With PBE+D3(BJ), we obtain for CdSnO2 (P4mm) a volume of 17.0 Å³ per atom.
Experiment gives Mg (P63/mmc) a volume of 23.79 Å³/atom (diffraction). With PBEsol, we obtain for hcp Mg (P6₃/mmc) a volume of 22.5 Å³ per atom.
Calculations on tetragonal In₂AsSb (P-4m2) with r²SCAN yield a volume of 31.8 Å³ per atom.
When SiC (P63mc) is measured, the volume is 10.36 Å³/atom (6-layer polytype, diffraction). With WC, we obtain for 6H-SiC a volume of 10.5 Å³ per atom.